| compound | symmetry | case | functional | remark | result | measured |
|---|---|---|---|---|---|---|
| zinc hafnium tantalum oxide ZnHfTa2O8 | P2, no. 3 | - | LDA | doubtful | reciprocal of the direction-averaged inverse hole effective mass 3.080 m0 | - |
| MgSb2Si | P3m1, no. 156 | - | AM05 | - | average volume per atom 31.2 A^3/atom | - |
| GeBiSbSe4 | I-4m2 | - | LDA | - | average volume per atom 25.7 A^3/atom | - |
| AsB2Ga2N3 | Pmm2, no. 25 | pressurized to 2 GPa | LDA | - | calculated bandgap 0.92 eV | - |
| C7GeSi8 | Pm, no. 6 | - | PBE | - | DOS near E_F (about ±0.4 eV) 0.081 states/eV per atom | - |
| magnesium tin oxide MgSn3O4 | P4mm, no. 99 | pressurized to 1 GPa | HSE06@PBE | - | calculated min. direct gap 2.438 eV | - |
| In | P63/mmc, no. 194 | - | PET-OMAD-S (machine-learned potential) | - | lowest zone-center optical phonon frequency (negative if imaginary) 19.52 cm^-1 | - |
| ordered LiTa0.5Nb0.5O3 | R3, no. 146 | - | LDA | - | calculated min. direct gap 3.532 eV | - |
| rhombohedral BiFeO3 | R3c | at 6 GPa | WC | - | net magnetic moment μ 0.00 Bohr magnetons per atom | BiFeO3 (perovskite): saturation moment per atom = 0.01 μB (in a saturating field, 5 K, weak ferromagnetism of canted antiferromagnet, epitaxial film, SQUID magnetometry) |
| SnPb4Si | P3m1 | at 4.5 GPa | PET-MAD-S 1.6 (machine-learned potential) | - | average volume per atom 33.0 A^3/atom | - |
| cobalt nickel silicide Co3NiSi4 | P21, no. 4 | +1.5% isotropic strain within the (100) plane | PBE | - | average volume per atom 11.3 A^3/atom | - |
| PbTiO2Te | I4mm | at 5 GPa | PET-OMAD-S (machine-learned potential) | - | average volume per atom 16.2 A^3/atom | - |
| HfSTe | - | sheet | HSE06 | - | calculated min. direct gap 1.173 eV | - |
| magnesium cadmium nitride Mg3CdN | Pm-3m, no. 221 | - | PBEsol | - | DOS near E_F (about ±0.2 eV) 0.321 states/eV per atom | - |
| 1T-S2Sn | - | - | MACE-MPA-0+D3(BJ) (machine-learned potential) | without LO-TO splitting | highest-frequency Γ mode without LO–TO splitting 320 cm^-1 | highest zone-centre phonon = 339 cm⁻¹ (single crystal, room-temperature far-infrared reflectivity) |
| lanthanum aluminum oxide LaAl3O6 | P3m1, no. 156 | - | HSE06 | - | calculated min. direct gap 3.927 eV | - |